When BeCd3S3Se in R3m is calculated with RPBE, the theoretical direct gap E_g,dir is 1.012 eV.

When ZrTi3Si4 in Pm, no. 6 (at 4 gigapascals) is calculated with DFT (r2SCAN), the maximum distance from Ti to its first-shell neighbors is 2.824 Å and the change in cell volume is -2.481 %.

Experiment gives ZnS (P63mc) a volume of 19.81 Å³/atom (4-layer polytype, diffraction). We ran DFT (PBE) on 4H-ZnS and found that its volume per atom is 20.3 Å³ per atom.

We ran PBE+U on NaFeVF6 in P321 and found that its lattice parameter a is 9.242 Å and its c-axis lattice parameter is 4.656 Å.

When BiInO2Se in I4mm is calculated with vdW-DF-cx, the near-Fermi-level density of states (DOS, window half-width ≈ 0.2 eV) is 0.153 states/eV per atom.

As measured, unstrained RbF (Fm-3m) has a volume of 22.43 Å³/atom (diffraction). We ran PBE+D4 on rocksalt RbF (-3% (110) biaxial strain) and found that its volume per atom is 22.6 Å³ per atom.

We ran PET-OMat-S (machine-learned potential) on Fe7Co5Ni2 in Cmmm, no. 65 (strained +2.25% in shear between [100] and [001]) and found that its E(ε) − E(0) is 2.033 meV per atom and its shearing stress is 2.520 GPa.

When a 2D form of SnSeTe is calculated with DFT (r2SCAN) (remark: doubtful: the gap is so narrow that the bands may be crossed or inverted), the theoretical bandgap energy is 0.12 eV.

Experiment gives AlP (F-43m) a smallest direct gap of 3.6 eV (298 K). When wurtzite AlP is calculated with hybrid DFT (HSE06), the theoretical direct gap E_g,dir is 3.301 eV.

Experiment gives GeTe (R3m) a formation enthalpy of -7.8 kcal/mol (298 K). When GeTe in P63mc, no. 186 is calculated with MACE-MPA-0 (machine-learned potential) (remark: doubtful: it includes the strain energy of another functional's geometry), the formation energy per atom is 0.02 eV atom⁻¹.

We ran DFT (LDA) on YIn2AlN4 in P2/m, no. 10 (remark: doubtful) and found that its orientationally averaged electronic relative permittivity ε_r,∞ is 8.974 and its n_avg (long-wavelength limit, mean over directions) is 2.996.

When Ir3In in Pm-3m, no. 221 is calculated with DFT (r2SCAN), the volume per atom is 15.5 Å³ per atom.

We ran PET-OMAD-S (machine-learned potential) on MgCdIn4Te8 in F-43m, no. 216 and found that its volume per atom is 32.5 Å³ per atom.

When Sc4CdSnC2 in P-6m2, no. 187 is calculated with DFT (LDA), the volume per atom is 17.4 Å³ per atom.

We ran PET-MAD-S 1.6 (machine-learned potential) on Cs2YAgF6 in Fm-3m, no. 225 (+3% (110) biaxial strain) and found that its E(ε) − E(0) is 5.725 meV per atom and its average in-plane stress (σ_xx + σ_yy)/2 (tensile > 0) is 1.472 GPa.

When Na3As in P63/mmc is calculated with MACE-MPA-0 (machine-learned potential), the min. optical phonon freq. at Γ (imag. as negative) is 62.29 cm-1.